We ran hybrid DFT (HSE06) on monoclinic Sr₅Si₄ in C2/m and found that its calculated VBM–CBM gap is 0.00 eV.

We ran HSE12s on a slab cut parallel to the (10-10) plane of Sn₄AuCo (thickness ≈ 8 Å, indexed as {211} in the underlying cubic cell, In substituted for the outermost Sn) and found that its calculated VBM–CBM gap is 0.00 eV.

When tetragonal NiCo₂Fe in P4mm is calculated with HISS, the calculated VBM–CBM gap is 0.00 eV.

We ran hybrid DFT (HSE06) on orthorhombic WTiB₂ (010) in Pmc2₁ (13.4 Å thin film) and found that its calculated VBM–CBM gap is 0.00 eV.

When monoclinic Sn₆Au₃Pd in P2₁/c is calculated with hybrid DFT (HSE06), the calculated VBM–CBM gap is 0.00 eV.

When rhombohedral CaSr₈Ba₆ (0001) in R-3 (8.5 Å thin film) is calculated with sX-LDA, the calculated VBM–CBM gap is 0.00 eV.

We ran hybrid DFT (HSE06) on a slab cut parallel to the (11-20) plane of Nb₂Ta₂C₃ (≈8-Å-thick layer with the outermost Ta substituted by Ti, indices in the ordered crystal's lattice basis) and found that its calculated VBM–CBM gap is 0.00 eV.

When a slab cut parallel to the (100) plane of Ga₂V₃ (roughly 10 angstroms thick) is calculated with hybrid DFT (HSE06), the calculated VBM–CBM gap is 0.00 eV.

We ran r²SCAN+D3(BJ) on tetragonal ZnAg₄La₅ in P4/mmm and found that its calculated VBM–CBM gap is 0.00 eV.

We ran HSE12s on tetragonal Al₂AgV in P4/mmm and found that its calculated VBM–CBM gap is 0.00 eV.

We ran rVV10 on rock-salt americium phosphide and found that its calculated VBM–CBM gap is 0.00 eV.

We ran hybrid DFT (HSE06) on a slab cut parallel to the (100) plane of MgRb₂HF₃ (thickness ≈ 10 Å, indexed as {100} in the underlying tetragonal cell, Cs substituted for the outermost Rb) and found that its calculated VBM–CBM gap is 4.26 eV.

We ran HSE06+D3(BJ) on an isolated sheet of monoclinic AsP in P2₁/m (layer count 1) and found that its calculated VBM–CBM gap is 2.23 eV. As measured, bulk AsP (alloy, Cmce) has a band gap of 0.23 eV (FTIR absorption).

When monoclinic PbY₂Te₄ (001) in C2/m (6.8 Å thin film) is calculated with HSE12+SOC, the calculated VBM–CBM gap is 0.70 eV.

When monoclinic PbMgSe₂ (100) in C2/m (16.2 Å thin film) is calculated with HSE12, the calculated VBM–CBM gap is 1.68 eV.

We ran r²SCAN+SOC on monoclinic Au₆PdMg₂ (010) in C2/m (3.9 Å thin film) and found that its calculated VBM–CBM gap is 0.00 eV.